Formula & Space group & Case & Method & Remark & Result & expt. \\
\hline
tetragonal lanthanum antimonide LaSb$_{2}$(100) & P4/nmm & 13.6 Å thin film & r2SCAN meta-GGA & - & mean density of states in a window of roughly ±0.2 eV centred on E$_{F}$ 0.475 states/eV per atom & - \\
4Hb-TaS$_{2}$ & - & two-dimensional structure, 2L & rMS-RPBEl & doubtful & work function Φ 5.86 eV & TaS2 (P-3m1): work function = 5.2 eV \\
rhombohedral MnCo$_{4}$AgTe$_{7}$Se & R3m & - & DFT (PBEsol) & - & volume per atom 21.7 Å^3/atom & - \\
orthorhombic strontium oxide SrO$_{3}$(010) & Aea2 & 12.9 Å thin film & sX-LDA & - & calculated direct gap E$_{g}$,dir 4.521 eV & - \\
rhombohedral AlKC$_{2}$O$_{6}$ & R$\bar{3}$ & neutral Al vacancy (V$_{Al}$), 40 atoms per supercell & r2SCAN meta-GGA & - & mean outward displacement of first-shell atoms from the defect site 0.236 Å; greatest distance moved by any host atom 0.285 Å & - \\
tetragonal vanadium ruthenium silicide V$_{5}$RuSi$_{2}$ & P$\bar{4}$m2 & neutral vanadium vacancy (Vac$_{V}$) (site 2 of 2), 32 atoms per supercell & DFT (PBEsol) & - & mean density of states in a window of roughly ±0.4 eV centred on E$_{F}$ 0.714 states/eV per atom & - \\
orthorhombic intermetallic Ta$_{7}$W$_{5}$ & Cmmm & neutral W antisite on the Ta site (W$_{Ta}$) (next to 8 Ta), 24 atoms per supercell & r²SCAN+SOC & - & mean density of states in a window of roughly ±0.4 eV centred on E$_{F}$ 0.774 states/eV per atom & - \\
RhPtNi2 & I-4m2 & - & PBEsol+SOC & - & net magnetization 0.37 Bohr magnetons per atom & - \\
rhombohedral zirconium titanium vanadium carbide Zr$_{2}$TiVC$_{4}$ & R3m & - & r2SCAN meta-GGA & - & formation energy from the elements -0.85 eV atom⁻¹ & - \\
Au3TaSe4 & P-43m & neutral Ta vacancy, 32-atom cell, from the pure elements & DFT (PBEsol) & - & formation enthalpy 4.72 eV & - \\
palmierite-type Ba3Nb2O8 & R-3m & Hf substituting for Nb, 1 in 4 & r²SCAN+D3(BJ) & - & substitution energy 2.09 eV & - \\
Fe4TeSe3S4 & Cm & - & PET-OMat-S (machine-learned potential) & - & Voigt–Reuss–Hill shear modulus 86.84 GPa; Young's modulus (Voigt–Reuss–Hill average) 212.8 GPa; largest normal-mode wavenumber at the simulation cell's Brillouin-zone center 399.6 cm⁻¹; alloy formation enthalpy from the P2/m parent compounds FeSeS and FeTeS 16.52 meV per atom; Poisson's ratio (Voigt–Reuss–Hill average) 0.225; polycrystalline longitudinal sound velocity 6.273 km/s & - \\
monoclinic magnesium scandium bromide MgSc$_{2}$Br$_{6}$ & C2/m & neutral Sc vacancy (V$_{Sc}$), 27 atoms per supercell & rev-vdW-DF2 & - & mean density of states in a window of roughly ±0.4 eV centred on E$_{F}$ 0.455 states/eV per atom & - \\
orthorhombic intermetallic Fe$_{4}$Co$_{4}$PtNi(010) & Amm2 & 7.2 Å thin film & r2SCAN meta-GGA & - & work function Φ 4.57 eV & - \\
tetragonal cesium thallium vanadium selenide Cs$_{2}$TlVSe$_{4}$ & I$\bar{4}$2m & - & PET-OMAD-S+D3(BJ) (machine-learned potential) & - & formation energy from the elements -0.82 eV atom⁻¹ & - \\
orthorhombic BaO$_{8}$Cl$_{2}$ & Fddd & O-site F (F$_{O}$) (2-fold site), site fraction 1/32 & HSE06 hybrid DFT & - & substitution energy 0.07 eV & - \\
orthorhombic intermetallic Pd$_{6}$Au$_{5}$Al(001) & Immm & 6.2 Å thin film & HSE06 hybrid DFT & - & work function Φ 5.03 eV & - \\
monoclinic Ag$_{2}$BeSiTe$_{2}$Se$_{2}$ & C2 & - & WC & - & calculated E$_{gap}$ 1.03 eV & - \\
orthorhombic intermetallic Sr$_{4}$Ag & Fdd2 & - & HSE06 hybrid DFT & - & calculated E$_{gap}$ 0.00 eV & - \\
trigonal Ba$_{2}$SH$_{2}$ & P$\bar{3}$m1 & - & GLLB-SC & - & electron effective mass m* 0.72 m_e & - \\
trigonal intermetallic HfTaFe$_{4}$ & P$\bar{3}$m1 & - & PBEsol+DMFT & - & long-time d-shell moment in the paramagnet (maximum over sites) 0.836 μB; max. d-shell μ$_{inst}$ 1.999 μB & - \\
triclinic Pt$_{5}$Se$_{9}$Te & P1 & Pt-site Fe (Fe$_{Pt}$) (site 5 of 5), site fraction 1/10 & PBEsol+DMFT & - & long-time d-shell moment in the paramagnet (maximum over sites) 1.069 μB; max. d-shell μ$_{inst}$ 1.829 μB & - \\
Zr2CoNiSb2 & I-42d & (110) surface, 6.4 Å film & HISS & - & mean density of states in a window of roughly ±0.2 eV centred on E$_{F}$ 0.338 states/eV per atom & - \\
tetragonal MoCs$_{2}$OCl$_{5}$ & I4mm & O-site S (S$_{O}$), site fraction 1/4 & DFT (PBEsol) & - & total spin magnetic moment of the cell 4 μB; largest atomic spin magnetic moment 0.682 μB & - \\
Cd2ZnSeTe2 & Cm & (010) surface, 4.4 Å film & HSE06 hybrid DFT & - & mean nearest-neighbor separation 2.536 Å; geometric slab thickness excluding atomic radii 2.905 Å; closest atom–atom distance 2.411 Å & - \\
hexagonal intermetallic Sr$_{3}$Ca$_{2}$Al$_{5}$Sn & P$\bar{6}$m2 & Ca-site Cd (Cd$_{Ca}$), 16.7% Cd-doped & MS1 & - & mean density of states in a window of roughly ±0.4 eV centred on E$_{F}$ 0.419 states/eV per atom & - \\
L12 Pt$_{3}$Ti & Pm$\bar{3}$m & - & r²SCAN+rVV10 & - & mean density of states in a window of roughly ±0.4 eV centred on E$_{F}$ 0.671 states/eV per atom & - \\
tetragonal ZrHfCN & I$\bar{4}$m2 & C-site P (P$_{C}$), site fraction 1/8 & AM05 & - & mean density of states in a window of roughly ±0.4 eV centred on E$_{F}$ 0.254 states/eV per atom & - \\
KNa2SbCl6 & R3 & neutral Cl vacancy (4-fold site), 30-atom cell, from the pure elements & DFT-LDA & doubtful: it includes the strain energy of another functional's geometry & formation enthalpy 3.43 eV & - \\
tetragonal intermetallic NbMoNi$_{2}$Al$_{4}$ & P$\bar{4}$m2 & neutral Mo vacancy (V$_{Mo}$), 32 atoms per supercell & HSE06 hybrid DFT & - & mean density of states in a window of roughly ±0.4 eV centred on E$_{F}$ 0.562 states/eV per atom & - \\
tetragonal intermetallic YNi$_{2}$Al$_{2}$(100) & I4/mmm & 5.9 Å thin film & r²SCAN+rVV10 & - & surface energy per unit area 1.82 J m-2 & - \\
NbRu2Cu & P4/mmm & Ag substituting for Ru, 1 in 16 & DFT (PBEsol) & - & substitution energy 0.43 eV & - \\